Calculated properties

- ordered Ba0.5Sr0.5C2N2S2 (C2, #5): PBE0 calculated VBM–CBM gap 5.7 eV
- litharge (PbO): HSE06@PBE calculated VBM–CBM gap 2.0 eV; vs measured: band gap = 1.9 eV (litharge (α, tetragonal))
- Tl3NSe2S (Cm, #8): HSE06 hybrid DFT calculated VBM–CBM gap 1.0 eV
- LiGaSe2 (R3m), (11-20) surface, 16.2 Å film: HSE06 hybrid DFT calculated VBM–CBM gap 1.6 eV; vs measured: bulk LiGaSe2 (Pna21): band gap = 3.13 eV (295 K, optical transmittance)